First-principles data

HSEsol gives NiAs-type MgPo (P63/mmc) a V/N of 28.1 Å^3/atom.
DFT-PBE predicts that Hf₇O₈N₄ (No. 1) has a V/N of 12.2 Å^3/atom.
DFT-HSE06 predicts that La₃AlO₆ (No. 36) has a V/N of 15.5 Å^3/atom.
DFT-r2SCAN gives TlTaSe₂ (No. 187) a V/N of 25.1 Å^3/atom.
DFT-HSE06 gives 4H-BaMnO3 (P63/mmc) a V/N of 12.6 Å^3/atom. In experiments on BaMnO3 (R-3m), the volume is 12.93 Å³/atom (diffraction).
r2SCAN+rVV10 predicts that Tl5Br13 (F23) has a V/N of 39.1 Å^3/atom.
DFT-r2SCAN gives Ta2Co4RhIr (P4/mmm) a V/N of 13.0 Å^3/atom.
DFT-r2SCAN gives KNi₂P₂ (No. 12) a V/N of 18.9 Å^3/atom.
DFT-r2SCAN predicts that FeRh₃ (No. 139) has a V/N of 13.5 Å^3/atom.
DFT-r2SCAN predicts that Ti₆SiSb (No. 200) has a V/N of 16.9 Å^3/atom.
r2SCAN+rVV10 predicts that CsNaPtAs₂ (No. 63) has a V/N of 26.6 Å^3/atom.
DFT-PBE gives La₄Ru₃ (No. 220) (spin polarization neglected) a V/N of 25.1 Å^3/atom.
DFT-r2SCAN predicts that UPtAs (No. 186) has a V/N of 21.1 Å^3/atom.
r2SCAN+rVV10 gives Tl₂HgSnTe₄ (No. 21) a V/N of 34.6 Å^3/atom. Experiment gives Tl2HgSnTe4 (I-42m) a volume of 31.54 Å³/atom (175 K, diffraction).
r2SCAN+rVV10 gives LiCu₂As₂ (No. 12) a V/N of 16.2 Å^3/atom.
DFT-r2SCAN gives Li5GaO4 (Pmmn) a V/N of 9.5 Å^3/atom. In experiments on Li5GaO4 (Pbca), the volume is 9.60 Å³/atom (diffraction).
r2SCAN+U gives K4Ni3O7 (C2) a V/N of 16.4 Å^3/atom.
DFT-PBE gives TiMnP (No. 62) a V/N of 12.8 Å^3/atom.
DFT-PBE predicts that Lu3O3(BO3) (C2/m) has a V/N of 13.4 Å^3/atom.
DFT-r2SCAN predicts that FeSi-type RhSn has a V/N of 17.1 Å^3/atom. Experimentally, RhSn (P213) has a volume of 16.92 Å³/atom (diffraction).
DFT-PBE gives NiPt(BO₃)₂ (No. 148) a V/N of 9.3 Å^3/atom.
DFT-PBE predicts that RbClO₄ (No. 216) has a V/N of 23.0 Å^3/atom. When RbClO4 (Pnma) is measured, the volume is 16.82 Å³/atom (diffraction).
DFT-r2SCAN predicts that La₂RhIr (No. 38) has a V/N of 23.8 Å^3/atom.
r2SCAN+rVV10 gives Na₂PtGa (No. 194) a V/N of 20.3 Å^3/atom.
DFT-PBE gives YCuOSe (P4/nmm) a V/N of 16.7 Å^3/atom.
DFT-PBE gives TiOs₃ (No. 221) a V/N of 14.6 Å^3/atom.
DFT-r2SCAN gives Fe₂IrTcO₈ (No. 5) a V/N of 10.5 Å^3/atom.
DFT-r2SCAN predicts that Li₂Re₂CN₂ (No. 194) has a V/N of 11.0 Å^3/atom.
r2SCAN+D4 predicts that P₄S₆Br₆ (No. 146) has a V/N of 32.1 Å^3/atom.
DFT-PBE gives LaVON₂ (No. 63) a V/N of 16.0 Å^3/atom.
r2SCAN+rVV10 predicts that NaAuTe₄ (No. 13) has a V/N of 32.0 Å^3/atom.
r2SCAN+rVV10 gives Sb₂S₃ (No. 34) a V/N of 26.0 Å^3/atom. Experiment gives Sb2S3 (Pnma) a volume of 24.25 Å³/atom (diffraction).